First-principles data

According to AM05, FeAl in Pm-3m has a density of states within about 0.4 eV of the Fermi level of 1.181 states/eV per atom, a spin polarisation near the Fermi level of -57.52 % and a largest spin moment on one atom of 0.730 μB. In the lab, FeAl (Pm-3m) shows an ordered moment of 0 μB (for Fe).
At the GFN1-xTB (tight binding) level, Al(P) (q = 0) (site 2 of 5) in AlB6P5As2 in Cm (42-site supercell) shows a density of states within about 0.4 eV of the Fermi level of 0.075 states/eV per atom.
According to GGA-PBEsol, Ga5ZnSc in P4/mmm has a density of states within about 0.4 eV of the Fermi level of 0.353 states/eV per atom.
At the r²SCAN level, Ag(Pt) in PtSr3 in P312 (1 out of 6) shows a density of states within about 0.4 eV of the Fermi level of 0.658 states/eV per atom.
At the HSE level, CsCl-type InY shows a density of states within about 0.4 eV of the Fermi level of 0.442 states/eV per atom.
At the GGA-PBEsol level, V(Sn) (q = 0) in Sn3Nb2Zr3 in P63/mcm (32-site supercell) shows a density of states within about 0.4 eV of the Fermi level of 0.736 states/eV per atom.
At the r²SCAN+D3(BJ) level, vanadium replacing tantalum (site 2 of 2) in 4Hb-tantalum diselenide (x_V = 6.25%) shows a density of states within about 0.4 eV of the Fermi level of 0.421 states/eV per atom, a spin polarisation near the Fermi level of -5.36 % and a largest spin moment on one atom of 1.748 μB.
According to HSE, Zr2Ti4C5 in R-3m has a density of states within about 0.4 eV of the Fermi level of 0.381 states/eV per atom.
At the r²SCAN level, Sc4IrAu2In in C2/m shows a density of states within about 0.4 eV of the Fermi level of 0.583 states/eV per atom.
According to GGA-PBEsol, Ga(Ge) in IrTiGe in P-6m2 (1 out of 12) has a density of states within about 0.4 eV of the Fermi level of 0.628 states/eV per atom.
At the GGA-PBEsol level, Ge(As) in AuTi4AsN2 in P-6m2 (1 out of 4) shows a density of states within about 0.4 eV of the Fermi level of 0.565 states/eV per atom.
At the SOGGA11 level, Zr substituting for Ta (site 2 of 4) in Ta4V5WC5 in P3m1 (8.33% Zr) shows a density of states within about 0.4 eV of the Fermi level of 0.520 states/eV per atom.
According to HSE, Pt(Pd) in Au2Pd3Ca in P6/mmm (x_Pt = 11.1%) has a density of states within about 0.4 eV of the Fermi level of 0.338 states/eV per atom.
According to HISS, Sn(Al) (15-fold site) in Al2CrNb3C2 in P3m1 (1 out of 8) has a density of states within about 0.4 eV of the Fermi level of 0.283 states/eV per atom.
At the GGA-PBEsol level, PbZr2O2 in I4/mmm shows a density of states within about 0.4 eV of the Fermi level of 0.461 states/eV per atom, a shear modulus (Hill average) of 44.84 GPa, a Young's modulus (Hill average) of 120.9 GPa, an elastic constant C11 of 181.9 GPa, an elastic constant C12 of 158.0 GPa and an elastic constant C13 of 78.76 GPa.
At the PBEsol+SOC level, Sc(Fe) in α-iron disilicide (1 out of 8) shows a density of states within about 0.4 eV of the Fermi level of 0.515 states/eV per atom, a net spin moment of the cell of 2.921 μB, a largest spin moment on one atom of 0.473 μB and a largest orbital moment on one atom, in size of 0.007 μB.
According to HSE, Pt(Ag) (next to 12 Ag) in AlAg2 in P4/nmm (1 out of 16) (remark: doubtful) has a density of states within about 0.4 eV of the Fermi level of 0.320 states/eV per atom.
At the GGA-PBEsol level, O(C) in TaTiCN in R3m (1 out of 7) shows a density of states within about 0.4 eV of the Fermi level of 0.368 states/eV per atom.
At the BEEF-vdW level, a neutral Sn vacancy (site 1 of 6) in Sn6Ge9Si in Cm (32-atom cell) shows a density of states within about 0.4 eV of the Fermi level of 0.217 states/eV per atom.
According to TM, ZrTaIr2 in P4/mmm has a density of states within about 0.4 eV of the Fermi level of 0.721 states/eV per atom.
According to HSE, Au substituting for V in D022 VAl3 in I4/mmm (20% Au) has a density of states within about 0.4 eV of the Fermi level of 0.254 states/eV per atom.
At the HSE level, V(Nb) (q = 0) (16-fold site) in CoNb in P63/mmc (36-site supercell) shows a density of states within about 0.4 eV of the Fermi level of 0.755 states/eV per atom.
According to HSE, Cu(Cr) in cubic Laves phase Cr2Ti (1 out of 16) has a density of states within about 0.4 eV of the Fermi level of 0.534 states/eV per atom.
According to r²SCAN, O(i) (q = 0) in W3Ta13 in Amm2 (32-site supercell) has a density of states within about 0.4 eV of the Fermi level of 0.959 states/eV per atom.
According to GGA-PBEsol, V(La) (q = 0) (site 1 of 2) in Zn7Cu4La3 in C2/m (28-site supercell) (remark: doubtful: it relaxed to a cell whose proportions differ from the given one's by over 8%) has a density of states within about 0.4 eV of the Fermi level of 0.531 states/eV per atom.
At the r²SCAN level, Se substituting for N in δ-WN in P-6m2 (1 in 18) shows a density of states within about 0.4 eV of the Fermi level of 0.478 states/eV per atom.
At the r²SCAN level, Ni(Pt) (site 1 of 3) in Pt5RhV2 in Pbam (1 out of 20) (remark: doubtful) shows a density of states within about 0.4 eV of the Fermi level of 0.904 states/eV per atom, a spin polarisation near the Fermi level of 59.61 %, a net spin moment of the cell of 7.062 μB and a largest spin moment on one atom of 1.664 μB.
At the r²SCAN level, Co6TiZr2P6 in Fmmm shows a density of states within about 0.4 eV of the Fermi level of 0.394 states/eV per atom, a spin polarisation near the Fermi level of -4.10 %, a largest spin moment on one atom of 0.683 μB and an energy of mixing from ZrCo2P2 and TiCo2P2 in the I4/mmm structure of 4.134 meV/atom.
According to r²SCAN+SOC, Al2InN2As in Cm has a density of states within about 0.4 eV of the Fermi level of 0.047 states/eV per atom.
According to r²SCAN+rVV10, a neutral vanadium antisite on the aluminum site (next to 7 Fe and 7 V) in Al2Fe3V3 in R3m (32-site supercell) (remark: doubtful) has a density of states within about 0.4 eV of the Fermi level of 0.442 states/eV per atom, a spin polarisation near the Fermi level of -30.15 %, a net spin moment of the cell of 10.05 μB and a largest spin moment on one atom of 1.707 μB.
At the r²SCAN+SOC level, Sn2PtSc6 in P31m shows a density of states within about 0.4 eV of the Fermi level of 1.121 states/eV per atom.
According to HLE17, Ga(Al) (site 1 of 2) in Al3Mg2B10 in P6/mmm (x_Ga = 8.33%) has a density of states within about 0.4 eV of the Fermi level of 0.095 states/eV per atom.